At the PBEsol level, Al2Cu2S3O (space group #6) shows a cell volume per atom of 14.9 A^3/atom.

According to r2SCAN, GeSi2 (space group #164) (at 0.5 GPa) has a cell volume per atom of 20.8 A^3/atom.

According to HSE06, MgScTiCSn (space group #47) (+1.5% uniaxial strain along [010]) has a cell volume per atom of 16.9 A^3/atom.

According to r2SCAN, Au2InGaSe2Te2 (space group C2) has a cell volume per atom of 29.0 A^3/atom.

At the PBEsol+D3(BJ)+U level, HgZn5S4Se2 (space group P3m1) shows a cell volume per atom of 19.9 A^3/atom.

According to LDA, Sn2Pd3Ag2 (space group #160) has a cell volume per atom of 17.4 A^3/atom.

Experimentally, unstrained SiC (P63mc) has a volume of 10.34 Å³/atom (diffraction). At the Vashishta (force field) level, 2H-SiC (space group P63mc) (-1.5% uniaxial strain along [0001]) shows a cell volume per atom of 10.1 A^3/atom.

At the SCAN0 level, CsN3 (space group #166) shows a cell volume per atom of 27.3 A^3/atom.